DFT results

Q: What does r²SCAN give for orthorhombic Ge1 Mn2 S4 in Pnma?
A: The volume is 20.3 Å³ per atom.
Experimentally, it has a volume of 20.55 Å³/atom (diffraction).

Q: What does HSE give for tetragonal Cu1 F1 S1 Sr1 in P4/nmm?
A: The calculated least direct gap is 2.96 eV.
As measured, it has a band gap of 3.1 eV.

Q: What does r²SCAN give for the B2 strontia(3 1 0) surface (remark: perhaps lowered by a distortion)?
A: The surface energy is 0.69 J/m².

Task: estimate the Boltzmann equation in r²SCAN+U result for delafossite copper(I) ferrite.
Answer: share of the lattice thermal conductivity that is tunnelling between modes at 300 K by the Boltzmann equation in r2SCAN+U 0.69 % and mean width of the phonons, as a share of their frequency, at 300 K by the Boltzmann equation in r2SCAN+U 2.04 %

Q: What does r²SCAN give for TiMnAs2 in P-3m1?
A: The volume is 17.4 Å³ per atom.

Task: estimate the Boltzmann equation in r²SCAN result for orthorhombic Dy3 Te2 Tl1 in Immm (remark: without scattering by electrons; metallic, and in good metals electrons carry most of the heat; the lattice part leaves out scattering by electrons, so may be too high).
Answer: ratio of the best direction's lattice thermal conductivity to the worst's at 300 K by the Boltzmann equation in r2SCAN 1.90, lattice thermal conductivity in r2SCAN at 300 K in the worst direction 7.76 W/(m K) and mean lattice thermal conductivity at 300 K by the Boltzmann equation in r2SCAN 10.33 W/(m K)

Task: estimate the r²SCAN result for orthorhombic Pt1 Tm3 in Pnma (non-spin-polarized) (remark: 4f levels left out).
Answer: calculated band gap 0.00 eV

Q: What does r²SCAN with independent particles and HSE06's gap, at 589 nm give for monoclinic distrontium diborate (Sr2B2O5) in P21/c (gap: HSE06, wavelength: 589, thickness: 500)?
A: The refractive index at 589 nm, if that lies below the direct gap is 1.65 and the birefringence at 589 nm, if that lies below the direct gap is 0.072.

Q: What does r²SCAN+rVV10 give for tetragonal Ag1 Al1 Se4 Zn2 in I-4?
A: The bulk modulus is 66 GPa.

Q: What does r²SCAN give for tetragonal O10 Sn2 Ti3 in P-421m?
A: The formation energy is -2.72 eV per atom.

Task: estimate the r²SCANh result for kesterite Ag2ZnGeS4 in I-4.
Answer: static dielectric constant 8.6

Q: What does HSE give for tetragonal Be1 Cd1 P4 Sn2 in I-4?
A: The calculated least direct gap is 1.61 eV, the density is 4.47 g/cm³ and the energy above competing phases is 35 meV/atom.

Task: estimate the Boltzmann equation in r²SCAN+U, with Ca's mass set to 112.4 result for tetragonal Ca1 Cu2 O4 in I41/a (temperature: 300, mass of: Ca, mass: 112.4).
Answer: share of the lattice thermal conductivity that is tunnelling between modes at 300 K by the Boltzmann equation in r2SCAN+U, with one element's mass changed 2.22 %, share of the heat-carrying phonons' scattering that is by four-phonon collisions at 300 K by the Boltzmann equation in r2SCAN+U, with one element's mass changed 4.1 %, free path beyond which half of the heat is carried at 300 K by the Boltzmann equation in r2SCAN+U, with one element's mass changed 81.4 nm, lattice thermal conductivity along a at 300 K by the Boltzmann equation in r2SCAN+U, with one element's mass changed 12.21 W/(m K), lattice thermal conductivity along b at 300 K by the Boltzmann equation in r2SCAN+U, with one element's mass changed 12.21 W/(m K) and lattice thermal conductivity along c at 300 K by the Boltzmann equation in r2SCAN+U, with one element's mass changed 14.88 W/(m K)

Q: What does r²SCAN give for orthorhombic Cd1 Mg2 S3 in Fdd2?
A: The hydrostatic piezoelectric coefficient is 0.0 pC/N, the least principal strain coefficient in a field along the polar axis is -5.0 pC/N, the largest piezoelectric shear coefficient is 10.36 pC/N and the largest coupling of a shear thickness vibration is 4.8 %.

Q: What does r²SCAN give for hexagonal Al5 Ca1 in P6/mmm?
A: The volume is 19.7 Å³ per atom.

Q: What does HISS give for defect chalcopyrite cadmium gallium sulfide?
A: The calculated band gap by HISS is 3.82 eV and the calculated excess of the least direct gap over the band gap by HISS is 0.00 eV.
As measured, it has a band gap of 3.44 eV (defect chalcopyrite, 298 K).